Calculated properties

| formula | symmetry | case | functional | volume [Å³/atom] | experiment |
|---|---|---|---|---|---|
| Co3Al | Fm-3m | - | DFT-r2SCAN | 11.3 | - |
| CaB<sub>2</sub>O<sub>4</sub> (calcium metaborate) | Cccm | - | SCAN+rVV10 | 9.5 | CaB2O4 (Pccn): volume = 10.35 Å³/atom (diffraction) |
| ε-dititanium nitride | - | -0.75% uniaxial strain parallel to [110] | GFN1-xTB (tight binding) | 12.3 | unstrained Ti2N (P42/mnm): volume = 12.37 Å³/atom (diffraction) |
| CaGaH<sub>5</sub> | P2<sub>1</sub> | (001)-plane biaxial strain: +2% | SevenNet-l3i5 (machine-learned potential) | 11.1 | - |
| LaBiO<sub>2</sub>S | I4mm | - | MACE-MPA-0+D3(BJ) (machine-learned potential) | 18.3 | - |
| MoRh<sub>2</sub>Al<sub>3</sub> | P4/mmm | - | PET-OMAD-S (machine-learned potential) | 13.7 | - |
| AuZn<sub>5</sub> | P-62m | - | r2SCAN+SOC | 14.5 | - |
| Cu<sub>2</sub>SiTe<sub>2</sub>S | Cm | - | DFT-HSE06 | 23.1 | - |
| Sr<sub>2</sub>AlO<sub>3</sub>H | I4mm | - | DFT-PBEsol | 12.8 | - |
| BaCaCO<sub>3</sub>F<sub>2</sub> | P6<sub>3</sub>/mmc | - | DFT-r2SCAN | 13.4 | - |
| ordered Cd<sub>0.25</sub>Zn<sub>0.75</sub>S<sub>0.75</sub>Te<sub>0.25</sub> | P3m1 | under an applied pressure of 0.5 GPa | DFT-PBEsol | 22.5 | - |
| SrPdMnSi2 | F222 | - | DFT-PBEsol | 17.6 | - |